B1 hafnium(III) nitride, (001) surface plane, 9.1 Å thick film | DFT (PBEsol) (remark: doubtful: it includes the strain energy of another functional's geometry) | specific surface energy: 1.82 J m-2
Pb3ZrTi2O9 (space group Cm), Va(Ti)^{0} center (6-fold site), 30 atoms per supercell, pure elements as reference | PET-OMAD-S (machine-learned potential) | formation enthalpy: 12.21 eV
HgTe, (110) film, about 12 Å thick, with S for the outermost Te | DFT (PBEsol) | electron affinity (EA): 5.13 eV
Mg5Al3 (space group Amm2) | DFT (PBE) | a-axis length: 5.008 Å | lattice parameter b: 6.087 Å | c lattice constant: 10.57 Å | ρ_calc: 2.087 g/cm³ | average nearest-neighbor distance: 3.001 Å | average distance between Al and its 12 nearest neighbours: 3.047 Å
orthorhombic palladium monosilicide | DFT (PBEsol) | average volume per atom: 14.6 Å³/atom; vs expt.: volume = 14.51 Å³/atom (diffraction)
ilmenite-type sodium metaniobate, (10-11) surface plane, 8.9 Å thick film | DFT (PBE) | electron affinity (EA): 2.33 eV
Cd2ZnCl6 (space group P-3m1) | hybrid DFT (HSE06) | calculated maximum gap around the Fermi energy: 5.113 eV | calculated HOMO-LUMO gap: 5.113 eV
NiAs-type chromium monoantimonide, (10-10) surface plane, 6.8 Å thick film | r²SCAN+rVV10 | work function Φ: 5.07 eV